First-principles data

LDA+U predicts that the point defect Pd_Ti in cubic perovskite O3SrTi (1-in-8 replacement) has a calculated widest DOS gap near the Fermi level E_F of 1.024 eV and a calculated E_gap (HOMO-LUMO) of 1.024 eV. In the lab, undoped O3SrTi (Pm-3m) shows a band gap of 3.2 eV (powder, photoelectrochemical photocurrent spectrum).
r²SCAN+D3(BJ) gives a two-dimensional (2D) nanosheet of In4SSe3 (No. 6) (2 layers thick) (remark: doubtful) an E_vac − E_CBM of 4.50 eV.
r²SCAN+SOC gives PRuSr (No. 129) an E_f of -0.95 eV atom⁻¹.
DFT (r2SCAN) predicts that Ag3SnSr2Zn4 (No. 21) has an a-axis lattice constant of 6.288 Å, a unit cell dimension b of 6.311 Å and a c lattice constant of 11.15 Å.